* Ca2CrRuO6 (space group R-3): r²SCAN average volume per atom 11.0 A^3/atom
* LaBi(BO3)2 (space group P21): GGA-PBE average volume per atom 13.0 A^3/atom
* AgFeSe2 (space group Pmc2_1): r²SCAN average volume per atom 24.0 A^3/atom
* MnRh2S4 (space group Fd-3m): r²SCAN average volume per atom 17.9 A^3/atom
* SO2Cl2 (sulfuryl dichloride) (space group Fdd2): r2SCAN+D4 average volume per atom 21.3 A^3/atom
* Mn2Ge (space group P4/nmm): r²SCAN average volume per atom 14.7 A^3/atom
* Hf3N2 (space group P-3m1): r2SCAN+rVV10 average volume per atom 13.7 A^3/atom
* SmN (samarium(III) nitride) (space group Fm-3m): r²SCAN average volume per atom 16.2 A^3/atom; vs measured: volume = 16.08 Å³/atom (diffraction)
* LiOH (anhydrous lithium hydroxide) (space group R3m): r2SCAN+rVV10 average volume per atom 7.5 A^3/atom; vs measured: LiOH (P4/nmm): volume = 9.08 Å³/atom (diffraction)
* LuZr2O5F (space group P3m1): r2SCANh average volume per atom 11.3 A^3/atom
* CsAgF5 (space group P4/nmm): r²SCAN average volume per atom 18.8 A^3/atom
* KLa2Cu2As3 (space group P6_3/mmc): r²SCAN average volume per atom 25.0 A^3/atom
* Rb4Cu4Br8Cl3 (space group P4/mmm), spin polarization neglected: r2SCAN+rVV10 average volume per atom 26.6 A^3/atom
* Sc2Os3Si (space group P6_3/mmc): r²SCAN average volume per atom 16.0 A^3/atom
* Mn4Co2Ge3 (space group Ima2): r²SCAN average volume per atom 13.7 A^3/atom
* cubic TiSnO3: GGA-PBE average volume per atom 12.3 A^3/atom
* BaSrI3 (space group Cm): r2SCAN+rVV10 average volume per atom 41.8 A^3/atom
* TeOF2 (space group Pnma): r2SCAN+rVV10 average volume per atom 13.8 A^3/atom; vs measured: TeOF2 (P21): volume = 15.07 Å³/atom (diffraction)
* FeTa2S6 (space group P-3): r²SCAN average volume per atom 16.4 A^3/atom
* CsScS2 (space group I-42d): r2SCAN+rVV10 average volume per atom 32.8 A^3/atom
* YSe2 (space group P21/c): r²SCAN average volume per atom 23.2 A^3/atom
* Cs3FeCl4F2 (space group P4/mmm): r2SCAN+U+rVV10 average volume per atom 26.7 A^3/atom
* MgAuGa (space group Pnma): r²SCAN average volume per atom 18.0 A^3/atom; vs measured: MgAuGa (P-62m): volume = 17.62 Å³/atom (296 K, diffraction)
* PaNS (space group P2_13), spin polarization neglected: r2SCAN+rVV10 average volume per atom 18.2 A^3/atom